Calculated properties

Within GGA-PBEsol, NaTlS (Pnma) is found to have a mass density of 5.98 g/cm^3 and a ΔE vs. competing phases of 36 meV/atom.
CaDy3Ni6P6O2 (Pmma) was studied in r2SCAN meta-GGA, where its elastic shear modulus equals 64 GPa and its Young's modulus E equals 163 GPa.
Within r2SCAN meta-GGA, Mg4PdCu (I422) is found to have a theoretical band gap E_g of 0.00 eV.
Within r2SCANh, PbTiO3 (R3m) is found to have a net magnetization of 0.00 μB per atom.
Fe2NiBe2Ga (102) (P4/mmm) was studied in r2SCAN meta-GGA, where its γ_surf equals 2.03 J m-2.
Within GGA-PBEsol, Li2Rh3As (P-3m1) is found to have a resistivity ρ at 300 K of 7.8 uOhm cm.
Within r2SCAN meta-GGA, ordered Ga0.2Al0.8 (P-3m1) is found to have a Fermi velocity (RMS average) of 12.92 10⁵ m/s, an intraband plasma frequency for a-axis polarisation of 10.08 eV, a b-axis plasma energy ħω_p of 10.08 eV and an ω_p (E ∥ c) of 9.62 eV.
Within r2SCAN meta-GGA, AlP (Pbam) is found to have a B_0 of 84 GPa. As measured, AlP (F-43m) has a bulk modulus of 95 GPa.
Within r2SCAN meta-GGA, Ti2Ag5B2 (P-3m1) (spin-orbit: if heavy) is found to have a ρ(300 K) for 8 nm × 8 nm wire (r2SCAN, SOC-corrected where applicable) of 18.3 uOhm cm.
Cu7Be6 (10-17) (R-3m) was studied in r2SCAN meta-GGA, where its γ_surf equals 2.12 J m-2.
VB4 (101) (Pnnm) was studied in r2SCAN meta-GGA, where its γ_surf equals 2.18 J m-2.
CsVO3 (Pbcm) was studied in HSE06 hybrid DFT, where its theoretical E_g^dir equals 4.74 eV and its theoretical electronic band gap E_g with SOC included equals 4.71 eV. As measured, CsVO3 (Pbcm) has a band gap of 3.1 eV (powder, 295 K, diffuse reflectance).
K2(NO3)(N3) (Pmc2_1) was studied in HSE06 hybrid DFT, where its theoretical E_g^dir equals 3.43 eV.
Ta5W4B2 (170) (Cmmm) was studied in r2SCAN meta-GGA, where its γ_surf equals 3.49 J m-2.
Within r2SCAN meta-GGA, tetragonal Mo5Si3 (I4/mcm) is found to have a B_0 of 256 GPa. As measured, Mo5Si3 (I4/mcm) has a bulk modulus of 242 GPa (single crystal, average of single-crystal elastic constants).
NaMgBSe3 (Pnma) was studied in HSEsol, where its cell volume per atom equals 24.2 Å³ per atom.